Calculated properties

1. NaInTe in Cmcm: r2SCAN meta-GGA V/N 32 Å3/atom
2. Be3CdCu3S7 in R3m: PET-OMAD-S (machine-learned potential) ΔEf -0.6 eV atom⁻¹
3. MgZnCu2N in P4/mmm: MACE-MPA-0 (machine-learned potential) (remark: doubtful: it relaxed to a cell whose proportions differ from the given one's by over 8%) GH 20.06 GPa, modulus of elasticity (Hill average) 55.98 GPa, elastic stiffness coefficient c11 153.2 GPa, elastic stiffness coefficient c12 79.38 GPa, elastic stiffness coefficient c13 67.79 GPa, elastic stiffness coefficient c33 95.85 GPa
4. AgCdInSe3 in Cc: SevenNet-l3i5+D3(BJ) (machine-learned potential) ΔEf -0.4 eV atom⁻¹
5. Nb2Hf2C3 in R3m, on the lattice of Cr2Hf2C3: r2SCAN meta-GGA density of states N(E) averaged over approximately EF ± 0.2 eV 0.402 states/eV per atom
6. NaLuRhSb in P4222: r2SCAN meta-GGA ΔEf -0.5 eV atom⁻¹
7. In5Te6 in C2/m: HSE06 hybrid DFT calculated bandgap energy 0.0 eV
8. Y2FeCoGe4 in C2, C2 order: HSE06 hybrid DFT density of states N(E) averaged over approximately EF ± 0.4 eV 0.457 states/eV per atom
9. AgTlVF6 in F-43m: DFT-LDA total magnetic moment per atom 0.1 Bohr magnetons per atom
10. NiPt in Amm2, under uniaxial strain of -0.5% in the [001] direction: GGA-PBEsol total magnetic moment per atom 0.5 Bohr magnetons per atom [expt.: unstrained Ni0.5Pt0.5 (alloy, Fm-3m): saturation moment per atom 0.22 μB (average moment per atom)]
11. Fe2Li6CuAg in Cm, on the lattice of Fe2Pd6CuAg: v2-sregTM calculated bandgap energy 0.0 eV
12. Ni2PSb2Cl in P21: r2SCAN meta-GGA ΔEf -0.3 eV atom⁻¹